{"compound": "RuOS", "space_group": "Pmn21", "method": "SevenNet-l3i5 (machine-learned potential)", "bulk modulus [GPa]": 258}
{"compound": "MnFePt6", "space_group": "P4/mmm", "method": "MACE-MPA-0 (machine-learned potential)", "bulk modulus [GPa]": 238}
{"compound": "PbSiCSn", "space_group": "P3m1, no. 156", "method": "PET-MAD-S 1.6 (machine-learned potential)", "bulk modulus [GPa]": 60}
{"compound": "HgMg₅S₆", "space_group": "P3m1, no. 156", "method": "PET-OMat-S (machine-learned potential)", "bulk modulus [GPa]": 54}
{"compound": "B6AsSb5", "space_group": "P3m1", "method": "PET-OMat-S (machine-learned potential)", "bulk modulus [GPa]": 101}
{"compound": "Al₃PAs₂", "space_group": "Imm2, no. 44", "method": "MACE-MPA-0 (machine-learned potential)", "bulk modulus [GPa]": 89}
{"compound": "ordered Ge₀.₅SiSn₀.₅C", "space_group": "P3m1, no. 156", "method": "GGA-PBEsol", "bulk modulus [GPa]": 117}
{"compound": "aluminum orthoniobate", "space_group": "Cmmm, no. 65", "method": "DFT-LDA", "bulk modulus [GPa]": 239}
{"compound": "B2 ruthenium monoaluminide", "space_group": "Pm3̄m, no. 221", "method": "GGA-PBE", "bulk modulus [GPa]": 205, "measured": "bulk modulus = 208 GPa (polycrystal, experimental column of Table 8)"}
{"compound": "ordered NiGe₀.₂₅Si₀.₇₅", "space_group": "Pm, no. 6", "method": "GFN1-xTB (tight binding)", "remark": "doubtful: it relaxed to a cell whose proportions differ from the given one's by over 8%", "bulk modulus [GPa]": 90}
{"compound": "MoHf₂CN₂", "space_group": "P3̄m1, no. 164", "method": "SevenNet-0 (machine-learned potential)", "bulk modulus [GPa]": 289}
{"compound": "ordered PdGe₀.₅Si₀.₅", "space_group": "P4mm, no. 99", "method": "PET-OMat-S (machine-learned potential)", "bulk modulus [GPa]": 134}
{"compound": "Bi4AsO4Br", "space_group": "C2/m", "method": "SevenNet-l3i5 (machine-learned potential)", "bulk modulus [GPa]": 39}
{"compound": "MgPbAl4O8", "space_group": "F-43m", "system": "on the lattice of MgCdAl4O8", "method": "MACE-MPA-0 (machine-learned potential)", "bulk modulus [GPa]": 209}
{"compound": "LaYbTi2O6", "space_group": "P4/mmm", "method": "MACE-MPA-0 (machine-learned potential)", "bulk modulus [GPa]": 184}
{"compound": "Ni₃Co₃FeMn", "space_group": "R3̄m, no. 166", "method": "MEAM (force field)", "bulk modulus [GPa]": 204}
{"compound": "GaIn₃NAs₃", "space_group": "Pmm2, no. 25", "method": "MACE-MPA-0 (machine-learned potential)", "bulk modulus [GPa]": 64}
{"compound": "Zn₂Mg₆PN", "space_group": "P4/mmm, no. 123", "method": "PET-OMat-S (machine-learned potential)", "bulk modulus [GPa]": 50}
{"compound": "rock-salt stannous sulfide", "method": "r²SCAN", "bulk modulus [GPa]": 59, "measured": "SnS (Pnma): bulk modulus = 36.6 GPa (synchrotron powder XRD under pressure)"}
{"compound": "NbW₂CN₂", "space_group": "Pm, no. 6", "method": "MACE-MPA-0 (machine-learned potential)", "bulk modulus [GPa]": 294}
{"compound": "InAl3O6", "space_group": "R3", "method": "GGA-PBEsol", "bulk modulus [GPa]": 214}
{"compound": "Ti₂HfBa₃O₉", "space_group": "Cmm2, no. 35", "method": "SevenNet-0+D3(BJ) (machine-learned potential)", "bulk modulus [GPa]": 137}
{"compound": "ordered CuCrP₀.₅As₀.₅", "space_group": "P4mm, no. 99", "method": "PET-OMat-S (machine-learned potential)", "bulk modulus [GPa]": 111}
{"compound": "CdI2-type cobalt dibromide", "method": "DFT-LDA", "bulk modulus [GPa]": 33, "measured": "bulk modulus = 24.9 GPa"}
{"compound": "Sr2TiPbO6", "space_group": "Fm-3m", "method": "GGA-PBEsol", "bulk modulus [GPa]": 153}
{"compound": "Ge₇S₃Se₄", "space_group": "R3m, no. 160", "system": "R3m site ordering, fraction of unlike pairs = 29%", "method": "MACE-MPA-0 (machine-learned potential)", "bulk modulus [GPa]": 38}
{"compound": "ordered Sn₀.₅Ge₀.₅", "space_group": "P6₃/mmc, no. 194", "method": "GFN1-xTB (tight binding)", "remark": "doubtful: it relaxed to a cell whose proportions differ from the given one's by over 8%", "bulk modulus [GPa]": 98}
{"compound": "rock-salt zirconium(III) nitride", "method": "CHGNet 0.3.0 (machine-learned potential)", "bulk modulus [GPa]": 220, "measured": "bulk modulus = 248 GPa"}
{"compound": "zinc-blende gallium monoarsenide", "method": "r²SCAN", "bulk modulus [GPa]": 73, "measured": "bulk modulus = 75.5 GPa"}
{"compound": "SiGe", "space_group": "P63mc", "system": "on the lattice of SiSn", "method": "MACE-MPA-0 (machine-learned potential)", "bulk modulus [GPa]": 26}
{"compound": "TaLi₂SbO₆", "space_group": "R3̄, no. 148", "method": "GGA-PBEsol", "bulk modulus [GPa]": 156}
{"compound": "MoTa₃S₆", "space_group": "R3, no. 146", "method": "PET-OMAD-S (machine-learned potential)", "bulk modulus [GPa]": 146}